Simulation summary

2H delafossite CuGaO2 / DFT-PBEsol / volume: 10.9 Å³ per atom [measured: CuGaO2 (R-3m): volume 11.32 Å³/atom (diffraction)]
Sn5S2Se2Te [Imm2], +0.75% biaxial strain in the (010) plane / DFT-PBEsol / volume: 26.6 Å³ per atom
Cu [Fm-3m] / rSCAN / volume: 11.5 Å³ per atom [measured: volume 11.83 Å³/atom (diffraction)]
ordered PdSe0.5Te0.5 [P-6m2], biaxially strained by -1% in the (0001) plane / DFT-PBE / volume: 20.3 Å³ per atom
Pb3VN3 [Cmcm] / DFT-PBE / volume: 19.1 Å³ per atom
Ni3TeO6 [R3] / SevenNet-l3i5 (machine-learned potential) / volume: 10.7 Å³ per atom [measured: volume 10.37 Å³/atom (292 K, diffraction)]
LiYS2 [R-3m] / DFT (LDA) / volume: 19.0 Å³ per atom
CsRbPbCl6 [F-43m] / DFT (LDA) / volume: 27.6 Å³ per atom
CoNiGeSi [P21], biaxially strained by +0.8% in the (001) plane / WC / volume: 11.7 Å³ per atom
AlSb [R-3m] / DFT-PBEsol / volume: 22.2 Å³ per atom [measured: AlSb (F-43m): volume 28.86 Å³/atom (diffraction)]
Sc2GeSiO7 [Cm], biaxially strained by +3% in the (001) plane / rigid-ion Morse (force field) / volume: 12.5 Å³ per atom
B1 ErSb, biaxially strained by -2% in the (111) plane / SevenNet-l3i5 (machine-learned potential) / volume: 28.7 Å³ per atom [measured: unstrained ErSb (Fm-3m): volume 28.46 Å³/atom (diffraction)]